CuAl2-type iron digermanide, under uniaxial strain of -2.4% in the [001] direction; r²SCAN+rVV10; DOS within ~0.2 eV of E$_F$: 0.388 states/eV per atom; electron spin polarization in an energy window around E$_F$: -4.61 %; largest atomic spin magnetic moment: 1.936 μB; vs expt.: unstrained FeGe2 (tetragonal Al2Cu type, I4/mcm): ordered moment = 1.2 μB (for Fe)
AlNbO$_4$ (aluminum niobate) in Cmmm, No. 65; DFT (LDA) (remark: doubtful: it includes the strain energy of another functional's geometry); formation enthalpy: -3.17 eV/atom
Hg3ZnSe2Te2 in Amm2; WC; formation enthalpy: -0.25 eV/atom
KNa2CdH5 in Immm, on the lattice of KNa2MgH5; r²SCAN+D4; low-frequency dielectric constant: 13.2
Na3WO3F3 in R3; DFT-r2SCAN (remark: doubtful); hole conductivity effective mass (directional harmonic mean): 9.098 m_0
NbO (niobium monoxide) in P4/nmm, No. 129; DFT-r2SCAN; lowest q = 0 optical phonon frequency ν$_{opt}$ (minus sign if imaginary): -207.6 cm^-1
ZrNiSi$_4$ in R-3m, No. 166; DFT-PBEsol (remark: doubtful); in-plane Drude plasma frequency: 2.561 eV; Drude plasma frequency for light polarized along c: 4.069 eV; ρ$_0$ × λ (∥ c): 16.94 10⁻¹⁶ Ω m²
ordered SnS$_{0.2}$Se$_{0.6}$Te$_{0.2}$ in R3m, No. 160; DFT-PBEsol; lowest q = 0 optical phonon frequency ν$_{opt}$ (minus sign if imaginary): 27.19 cm^-1
ScHfN in P-6m2, No. 187; DFT-HSE06; K$_0$: 138 GPa
Ru2IrZn6Pd3 in Cmmm; DFT-HSE06; DOS within ~0.4 eV of E$_F$: 0.509 states/eV per atom
fluorite-type PtGa2 in Fm-3m, +1% uniaxial strain along [001]; rVV10; DOS within ~0.2 eV of E$_F$: 0.467 states/eV per atom; average electron speed at the Fermi level: 8.709 10⁵ m/s; energy relative to the unstrained structure: 0.150 meV atom⁻¹; applied uniaxial stress (σ > 0 for tension): 0.259 GPa
Bi$_2$Se$_3$ (bismuth selenide) in P2$_1$/m, No. 11; DFT-HSE06; calculated minimum vertical band gap: 1.613 eV; vs expt.: Bi2Se3 (tetradymite, R-3m): band gap = 0.27 eV (298 K)